{"compound": "barium hexaboride (BaB6)", "space_group": "No. 221", "method": "revPBE", "rigidity modulus μ of the isotropic aggregate [GPa]": 126, "E (polycrystalline average) [GPa]": 290, "isotropic transverse contraction ratio": 0.152, "C11 [GPa]": 371, "C12 [GPa]": 22.9, "C13 [GPa]": 22.9, "experiment": "Young's modulus 385 GPa (298 K)"}
{"compound": "layered lithium cobaltate", "space_group": "No. 166", "method": "r2SCAN+D4", "remark": "without LO-TO splitting", "maximum zone-center phonon frequency (no LO-TO splitting) [1/cm]": 613, "experiment": "highest zone-centre phonon 595 cm⁻¹ (rhombohedral layered, Raman spectroscopy)"}
{"compound": "wurtzite-stannite CdGeLi2S4", "system": "structure from r2SCAN relaxation", "method": "r2SCAN with independent particles and HSE06's gap, where absorption reaches 1 per μm", "calculated optical (excitonic) gap [eV]": 3.55, "experiment": "band gap 3.15 eV"}
{"compound": "α-silver gallium oxide", "method": "SCAN", "rigidity modulus μ of the isotropic aggregate [GPa]": 51.7, "E (polycrystalline average) [GPa]": 140, "isotropic transverse contraction ratio": 0.355, "C11 [GPa]": 264, "C12 [GPa]": 87.3, "C13 [GPa]": 81.7}
{"compound": "GdS3Sc", "space_group": "No. 62", "method": "HSEsol", "formation energy [eV/atom]": -2.3}
{"compound": "body-centered cubic tungsten", "method": "revTPSS", "bulk modulus B0 [GPa]": 334, "experiment": "bulk modulus 323.2 GPa (300 K)"}
{"compound": "ZnWO4", "space_group": "P2/c", "method": "MS2", "bulk modulus B0 [GPa]": 158, "experiment": "bulk modulus 145 GPa (wolframite, powder, high-pressure x-ray diffraction)"}
{"compound": "dimorphite (tetraarsenic trisulfide)", "space_group": "No. 62", "method": "SCAN", "rigidity modulus μ of the isotropic aggregate [GPa]": 4.16, "E (polycrystalline average) [GPa]": 10.5, "isotropic transverse contraction ratio": 0.257, "C11 [GPa]": 13.2, "C12 [GPa]": 4.1, "C13 [GPa]": 5.4}
{"compound": "Rh2Si", "space_group": "No. 62", "method": "MS2", "average volume per atom [Å^3/atom]": 13}
{"compound": "α-tellurium dioxide", "space_group": "No. 92", "method": "BEEF-vdW", "formation energy [eV/atom]": -1.0, "experiment": "formation enthalpy -77.69 kcal/mol (298 K)"}
{"compound": "lithium metasilicate (Li2SiO3)", "space_group": "No. 36", "method": "r2SCAN+D3", "average volume per atom [Å^3/atom]": 10, "experiment": "volume 9.83 Å³/atom (298 K, diffraction)"}
{"compound": "YAB (YAl3(BO3)4)", "space_group": "R32", "method": "r2SCAN meta-GGA", "formation energy [eV/atom]": -3.1}
{"compound": "ε-iron monosilicide", "space_group": "No. 198", "method": "r2SCAN, Reuss's bound at 300 K", "bulk modulus B0 [GPa]": 184, "experiment": "bulk modulus 172 GPa (B20, powder, X-ray diffraction in multianvil apparatus)"}
{"compound": "hcp hafnium", "method": "revPBE", "average volume per atom [Å^3/atom]": 23, "experiment": "volume 22.35 Å³/atom (diffraction)"}
{"compound": "zinc blende ZnSe", "space_group": "No. 216", "system": "structure from r2SCAN relaxation", "method": "r2SCAN with independent particles and G0W0's gap, at 589 nm", "optical refractive index": 2.54, "birefringence": 0.000, "experiment": "refractive index 2.44 (at 2300 nm)"}
{"compound": "iron phosphorus trisulfide (FePS3)", "space_group": "No. 12", "method": "optB88-vdW", "spin moment per Fe atom [Bohr magnetons]": 0.00, "experiment": "ordered moment 4.52 μB (monoclinic layered, single crystal, for Fe, 2 K, single-crystal neutron diffraction)"}
{"compound": "wolframite-type magnesium molybdate", "system": "geometry from r2SCAN plus rVV10 nonlocal correlation", "method": "r2SCAN meta-GGA", "remark": "of the electrons alone, at long wavelengths", "optical refractive index": 2.12, "birefringence": 0.261, "experiment": "MgMoO4 (C2/m): refractive index 1.82 (powder, at 589 nm, least principal value, grain immersion in white light)"}
{"compound": "K3CdB5O10", "space_group": "P21/c", "method": "MS2", "lattice parameter along the a axis [angstrom]": 7.549, "unit-cell parameter b [angstrom]": 19.413, "c-axis lattice parameter [angstrom]": 8.372, "β [°]": 118.77}
{"compound": "AlB2-type scandium diboride", "method": "rev-vdW-DF2", "formation energy [eV/atom]": -0.9, "experiment": "formation enthalpy -307 kJ/mol (AlB2 type, solution calorimetry)"}
{"compound": "wolframite nickel(II) tungstate", "system": "based on the r²SCAN + U crystal structure", "method": "r2SCANh", "calculated Eg (direct) [eV]": 3.66, "experiment": "NiWO4 (P2/c): smallest direct gap 3.0 eV (nanostructure, UV-Vis-NIR absorbance)"}
{"compound": "CdI2-type TiCl2", "space_group": "P-3m1", "method": "r2SCAN+rVV10", "lattice parameter along the a axis [angstrom]": 3.571, "c-axis lattice parameter [angstrom]": 5.891, "experiment": "a = 3.561, c = 5.875 Å"}
{"compound": "fayalite (ferrous orthosilicate)", "method": "HSE06 hybrid DFT", "calculated E_gap [eV]": 3.1}
{"compound": "potassium niobium oxide (KNbO3)", "space_group": "No. 221", "method": "PBE0", "formation energy [eV/atom]": -2.6, "experiment": "KNbO3 (orthorhombic perovskite, Amm2): formation enthalpy -1336 kJ/mol, or -2.769 eV/atom (powder, 298 K, oxide melt solution calorimetry with thermochemical cycle)"}
{"compound": "spinel CdCr2Se4", "space_group": "Fd-3m", "method": "vdW-DF-cx", "longitudinal sound velocity [km s⁻¹]": 4.28, "speed of sound (shear) [km s⁻¹]": 2.03, "ΘD [K]": 241, "experiment": "Debye temperature 237 K (polycrystal, calorimetric, low-temperature heat capacity)"}